When Hf2Mn3Ga in R-3m is calculated with r2SCAN, the lattice parameter a is 4.873 angstrom, the lattice parameter c is 12.49 angstrom, the density ρ is 11.47 g/cc, the mean NN distance is 2.588 angstrom, the distance from gallium to the closest atom in its first coordination shell is 2.513 angstrom and the maximum first-shell bond length around gallium is 2.513 angstrom.
When Na5H4F in R-3m (+0.5% biaxial strain in the (0001) plane) is calculated with HSE06, the lattice parameter a is 3.387 angstrom, the lattice parameter c is 41.24 angstrom, the density ρ is 1.677 g/cc, the mean NN distance is 2.387 angstrom, the distance from hydrogen to the closest atom in its first coordination shell is 2.397 angstrom and the maximum first-shell bond length around hydrogen is 2.399 angstrom.
When WGeO4 in Pnna (-1% biaxial strain in the (001) plane) is calculated with r2SCAN, the lattice parameter a is 5.491 angstrom, the b lattice parameter is 11.30 angstrom, the lattice parameter c is 5.024 angstrom, the density ρ is 6.826 g/cc, the mean NN distance is 1.864 angstrom and the distance from tungsten to the closest atom in its first coordination shell is 1.809 angstrom.
When RbRuS2 in C2/c (at 6 GPa) is calculated with r2SCAN, the lattice parameter a is 6.707 angstrom, the b lattice parameter is 10.69 angstrom, the lattice parameter c is 5.410 angstrom, the density ρ is 4.703 g/cc, the mean NN distance is 2.467 angstrom and the distance from rubidium to the closest atom in its first coordination shell is 3.181 angstrom.
We ran r2SCAN+D3(BJ) on C14H10 in P21 (at 1.5 GPa) and found that its lattice parameter a is 8.024 angstrom, its b lattice parameter is 5.702 angstrom, its lattice parameter c is 9.032 angstrom, its density ρ is 1.440 g/cc, its mean NN distance is 1.135 angstrom and its distance from carbon to the closest atom in its first coordination shell is 1.078 angstrom. In the lab, C14H10 (P21) shows a = 8.474, b = 6.172, c = 9.48 Å (299 K, X-ray diffraction, on the paper's own axes).
When wurtzite CdTe in P63mc is calculated with r2SCAN, the lattice parameter a is 4.632 angstrom, the lattice parameter c is 7.597 angstrom, the density ρ is 5.647 g/cc, the mean NN distance is 2.840 angstrom, the distance from cadmium to the closest atom in its first coordination shell is 2.840 angstrom and the maximum first-shell bond length around cadmium is 2.844 angstrom. As measured, CdTe (P63mc) has a = 4.572 Å (wurtzite) and a density of 5.9 g/cm³ (wurtzite, 300 K).
We ran r2SCAN on Hf4C2AsS in P-6m2 (-0.5% uniaxial strain along [0001]) and found that its lattice parameter a is 3.406 angstrom, its lattice parameter c is 12.12 angstrom, its density ρ is 11.52 g/cc, its mean NN distance is 2.398 angstrom, its distance from carbon to the closest atom in its first coordination shell is 2.293 angstrom and its maximum first-shell bond length around carbon is 2.319 angstrom.
We ran PBEsol on Co5Cu in P2/m and found that its lattice parameter a is 4.278 angstrom, its b lattice parameter is 2.453 angstrom, its lattice parameter c is 6.021 angstrom, its density ρ is 9.417 g/cc, its mean NN distance is 2.426 angstrom and its ∠(a, c) of the conventional cell is 90.36 degrees.
We ran HSE06+D3 on Ge2H4O2SSe in Pc (at 3 GPa) and found that its lattice parameter a is 5.522 angstrom, its b lattice parameter is 5.951 angstrom, its lattice parameter c is 8.361 angstrom, its density ρ is 3.733 g/cc, its mean NN distance is 1.599 angstrom and its distance from hydrogen to the closest atom in its first coordination shell is 1.503 angstrom.
When CoPtSi in P4/nmm (-2.25% uniaxial strain along [001]) is calculated with r2SCAN, the lattice parameter a is 3.608 angstrom, the lattice parameter c is 5.773 angstrom, the density ρ is 12.46 g/cc, the mean NN distance is 2.280 angstrom, the distance from silicon to the closest atom in its first coordination shell is 2.250 angstrom and the maximum first-shell bond length around silicon is 2.658 angstrom.
We ran r2SCAN on Au3Mg4 in I4/mmm (+1.2% biaxial strain in the (110) plane) and found that its lattice parameter a is 3.545 angstrom, its lattice parameter c is 20.97 angstrom, its density ρ is 8.675 g/cc, its mean NN distance is 2.774 angstrom, its distance from gold to the closest atom in its first coordination shell is 2.701 angstrom and its maximum first-shell bond length around gold is 3.545 angstrom.
We ran r2SCAN on Sc3As2Se in P63/mmc (-1.5% uniaxial strain along [0001]) and found that its lattice parameter a is 3.884 angstrom, its lattice parameter c is 18.86 angstrom, its density ρ is 4.902 g/cc, its mean NN distance is 2.700 angstrom, its distance from selenium to the closest atom in its first coordination shell is 2.830 angstrom and its maximum first-shell bond length around selenium is 2.830 angstrom.
We ran r2SCAN on BAl6P2As5 in Imm2 (+0.5% biaxial strain in the (001) plane) and found that its lattice parameter a is 3.880 angstrom, its b lattice parameter is 3.889 angstrom, its lattice parameter c is 38.83 angstrom, its density ρ is 3.452 g/cc, its mean NN distance is 2.372 angstrom and its distance from aluminum to the closest atom in its first coordination shell is 2.370 angstrom.
When PdPtSe2O6 in P-1 (-1% uniaxial strain along [001]) is calculated with r2SCAN+rVV10, the lattice parameter a is 3.949 angstrom, the b lattice parameter is 5.770 angstrom, the lattice parameter c is 6.564 angstrom, the density ρ is 6.174 g/cc, the mean NN distance is 1.788 angstrom and the distance from palladium to the closest atom in its first coordination shell is 2.016 angstrom.
When BaGa in P-1 is calculated with r2SCAN, the lattice parameter a is 6.360 angstrom, the b lattice parameter is 6.670 angstrom, the lattice parameter c is 7.024 angstrom, the density ρ is 5.135 g/cc and the mean NN distance is 3.002 angstrom.
When C6H14O5 in C2 is calculated with r2SCAN+D3(BJ) (remark: doubtful), the lattice parameter a is 10.48 angstrom and the lattice parameter c is 5.072 angstrom. When C6H14O5 (C2) is measured, a = 10.675, b = 7.35, c = 5.197 Å (on the paper's own axes).
We ran PBEsol on PbVS3 in Cmc21 (no spin) and found that its lattice parameter a is 6.503 angstrom, its b lattice parameter is 11.34 angstrom, its lattice parameter c is 5.368 angstrom, its density ρ is 5.948 g/cc and its mean NN distance is 2.388 angstrom.
We ran r2SCAN on FePt12In3 in P4/mmm and found that its lattice parameter a is 3.988 angstrom, its lattice parameter c is 15.90 angstrom, its density ρ is 18.00 g/cc and its mean NN distance is 2.784 angstrom.
When CuCoP2O7 in C2 is calculated with PBEsol, the lattice parameter a is 6.543 angstrom, the b lattice parameter is 8.183 angstrom, the lattice parameter c is 4.506 angstrom, the density ρ is 4.221 g/cc, the mean NN distance is 1.617 angstrom and the ∠(a, c) of the conventional cell is 104.8 degrees.
We ran r2SCAN on Cd6S4SeTe in Cm and found that its lattice parameter a is 22.15 angstrom, its b lattice parameter is 4.269 angstrom, its lattice parameter c is 7.377 angstrom, its density ρ is 5.092 g/cc, its mean NN distance is 2.574 angstrom and its ∠(a, c) of the conventional cell is 109.3 degrees.
We ran r2SCAN on VMoIr10 in Imm2 and found that its lattice parameter a is 8.235 angstrom, its b lattice parameter is 8.729 angstrom, its lattice parameter c is 4.756 angstrom, its density ρ is 20.10 g/cc and its mean NN distance is 2.684 angstrom.
We ran r2SCAN on Pb6S2SeTe3 in C2/m (+1.5% biaxial strain in the (001) plane) and found that its lattice parameter a is 7.821 angstrom, its b lattice parameter is 13.54 angstrom, its lattice parameter c is 7.599 angstrom, its density ρ is 7.772 g/cc, its mean NN distance is 3.096 angstrom and its distance from lead to the closest atom in its first coordination shell is 3.041 angstrom.
We ran r2SCAN on ordered Sn0.5Ge0.5Se0.5Te0.5 in Pmmm and found that its lattice parameter a is 6.008 angstrom, its b lattice parameter is 6.014 angstrom, its lattice parameter c is 6.018 angstrom, its density ρ is 6.078 g/cc, its mean NN distance is 3.004 angstrom and its distance from tin to the closest atom in its first coordination shell is 3.004 angstrom.
We ran r2SCAN on Zr2TiCo2Si3 in Cmc21 (+2% biaxial strain in the (001) plane) and found that its lattice parameter a is 3.830 angstrom, its b lattice parameter is 10.13 angstrom, its lattice parameter c is 12.54 angstrom, its density ρ is 5.905 g/cc, its mean NN distance is 2.435 angstrom and its distance from silicon to the closest atom in its first coordination shell is 2.255 angstrom.
We ran r2SCAN on La2Pt2Pd4B in I4/mmm and found that its lattice parameter a is 6.069 angstrom, its lattice parameter c is 8.579 angstrom, its density ρ is 11.61 g/cc, its mean NN distance is 2.376 angstrom, its distance from lanthanum to the closest atom in its first coordination shell is 3.035 angstrom and its maximum first-shell bond length around lanthanum is 3.035 angstrom.
We ran HSE06 on ordered Fr2KI0.5Cl2.5 in P-3m1 (at 4 GPa) and found that its lattice parameter a is 4.580 angstrom, its lattice parameter c is 23.68 angstrom, its density ρ is 4.919 g/cc, its mean NN distance is 3.255 angstrom, its distance from francium to the closest atom in its first coordination shell is 3.362 angstrom and its maximum first-shell bond length around francium is 3.366 angstrom.
We ran PBEsol on MgIn2 in I4/mmm (+4.5% uniaxial strain along [110]) and found that its lattice parameter a is 3.318 angstrom, its lattice parameter c is 12.97 angstrom, its density ρ is 5.925 g/cc, its mean NN distance is 3.092 angstrom, its distance from indium to the closest atom in its first coordination shell is 3.092 angstrom and its maximum first-shell bond length around indium is 3.318 angstrom.
When ordered Hf0.5Zr0.5Se5 in Amm2 (-1.2% biaxial strain in the (001) plane) is calculated with r2SCAN+D3(BJ), the lattice parameter a is 12.19 angstrom, the b lattice parameter is 3.648 angstrom, the lattice parameter c is 13.81 angstrom, the density ρ is 5.730 g/cc, the mean NN distance is 2.535 angstrom and the distance from hafnium to the closest atom in its first coordination shell is 2.704 angstrom.
When CsGdO2 in P63/mmc (+4.5% biaxial strain in the (0001) plane) is calculated with PBEsol, the lattice parameter a is 3.720 angstrom, the lattice parameter c is 13.21 angstrom, the density ρ is 6.760 g/cc, the mean NN distance is 2.575 angstrom, the distance from gadolinium to the closest atom in its first coordination shell is 2.403 angstrom and the maximum first-shell bond length around gadolinium is 2.403 angstrom.
When La4Ti3O12 in R-3 (-0.8% biaxial strain in the (0001) plane) is calculated with r2SCAN, the lattice parameter a is 5.521 angstrom, the lattice parameter c is 26.37 angstrom, the density ρ is 6.378 g/cc, the mean NN distance is 2.017 angstrom, the distance from titanium to the closest atom in its first coordination shell is 1.865 angstrom and the maximum first-shell bond length around titanium is 2.085 angstrom. As measured, unstrained La4Ti3O12 (R-3) has a = 5.561, c = 26.24 Å (neutron powder diffraction refinement).
When C4Br2F6Te in C2/c (at 1.5 GPa) is calculated with HSE06+D3, the lattice parameter a is 9.212 angstrom, the b lattice parameter is 10.76 angstrom, the lattice parameter c is 9.111 angstrom, the density ρ is 3.426 g/cc, the mean NN distance is 1.583 angstrom and the distance from fluorine to the closest atom in its first coordination shell is 1.306 angstrom.
We ran r2SCAN on ordered Hf0.5Ti0.5MoO5 in P-1 (+2.4% uniaxial strain along [001]) and found that its lattice parameter a is 5.587 angstrom, its b lattice parameter is 5.757 angstrom, its lattice parameter c is 7.711 angstrom, its density ρ is 4.432 g/cc, its mean NN distance is 1.805 angstrom and its distance from hafnium to the closest atom in its first coordination shell is 2.044 angstrom.